DFT results

MgMn6Ge6 (P6/mmm) by r2SCAN (remark: the magnetic order is undecided) -> maximum on-site magnetic moment 2.49 Bohr magnetons, μ0M 0.00 T, magnitude of the spin polarisation P at the Fermi energy 0.0 %, energy of the lowest non-ferromagnetic order relative to the ferromagnetic state 0.0 meV per magnetic atom [observed: ordered moment 2.02 μB (for Mn, 1.4 K, neutron powder diffraction), saturation moment per atom 0.9385 μB (polycrystal, in a saturating field, 5 K, magnetisation at 9 T)]
MnGeF6 (R-3) by r2SCAN+rVV10 -> maximum on-site magnetic moment 4.25 Bohr magnetons, μ0M 0.00 T, energy of the lowest non-ferromagnetic order relative to the ferromagnetic state -2 meV per magnetic atom